Calculated properties

According to DFT (PBE), PbB2SiO6 (R-3, no. 148) has a hole conductivity effective mass (directional harmonic mean) of 1.533 m0. According to DFT (PBE), Mo6SbSe8 (R-3, no. 148) has a density of states N(E) averaged over approximately E_F ± 0.4 eV of 0.424 states/eV per atom. At the DFT (PBE) level, PbSiC2 (P3m1, no. 156) shows a cell volume per atom of 14.4 Å3/atom. According to DFT (PBEsol), MoWN2 (P3m1, no. 156) (under uniaxial strain of +3.6% in the [11-20] direction, other dimensions fixed) has an avg. NN distance r_NN of 2.155 angstrom, a smallest first-neighbour distance of tungsten of 2.127 angstrom and a largest W–ligand distance in the first coordination shell of 2.262 angstrom. At the DFT-LDA level, AlGaIn2Sb4 (Pmm2, no. 25) (+2% uniaxial deformation along [010]) (remark: doubtful: the gap is so narrow that the bands may be crossed or inverted) shows a calculated E_g^dir of 0.040 eV. According to DFT (PBEsol), KFeF3 (P4/mmm) has an a of 4.053 angstrom, a lattice constant c of 8.252 angstrom, a D_calc of 3.722 g/cm^3 and an avg. NN distance r_NN of 2.202 angstrom. At the r²SCAN+rVV10 level, VSnS2Se2 (P3m1) (+1.6% biaxial strain in the (0001) plane) shows a density of states N(E) averaged over approximately E_F ± 0.2 eV of 0.358 states/eV per atom, an electron spin polarization in an energy window around E_F of 79.58 % and a maximum atom-resolved spin moment of 1.438 μB. According to DFT (PBE), Ti2Nb2Co5Ni (P4/mmm) (+1.5% uniaxial strain along [110], other dimensions held) has an avg. NN distance r_NN of 2.558 angstrom, a smallest first-neighbour distance of niobium of 2.539 angstrom and a largest Nb–ligand distance in the first coordination shell of 2.709 angstrom. According to DFT (r2SCAN), Ca2KRbF6 (Fm-3m, no. 225) (+2% uniaxial deformation along [001]) has a D_calc of 2.974 g/cm^3, an avg. NN distance r_NN of 2.409 angstrom, a smallest first-neighbour distance of potassium of 3.133 angstrom, a largest K–ligand distance in the first coordination shell of 3.169 angstrom and an average transverse strain of -0.267 %. At the DFT (PBEsol) level, PbB2SnO6 (R-3, no. 148) shows a cell volume per atom of 12.1 Å3/atom. At the GLLB-SC level, BN (P6_3/mmc, no. 194) (under biaxial strain of +0.5% in the (0001) plane) shows an electron effective mass of 0.72 m0. At the HSE06@PBE level, MgZn3O4 (Cm) (-0.5% uniaxial strain along [001]) shows a calculated VBM–CBM gap of 3.12 eV. Measurements on Mg0.25Zn0.75O (alloy, wurtzite, P63mc) find a band gap of 3.8 eV (film, 300 K, optical absorption). At the MACE-MPA-0 (machine-learned potential) level, Mn2PdCo3 (P3m1, no. 156) shows a stiffness matrix element C44 of 66.02 GPa, a Voigt-Reuss-Hill Poisson ratio ν_VRH of 0.238, a polycrystalline P-wave velocity of 4.944 km s⁻¹, a transverse sound velocity v_t of the polycrystalline aggregate of 2.900 km s⁻¹ and a θ_D from the mean sound velocity of 418.3 K. At the PBE+U level, La2FeAlO6 (Fm-3m) (at 6 GPa) shows a calculated VBM–CBM gap of 2.38 eV. According to DFT (PBE), LiNaSO (P3m1, no. 156) has an electron effective mass of 0.56 m0. According to revTPSS, MnTe (Fm-3m) (remark: not the ground state) has a net magnetization of 2.35 μB/atom.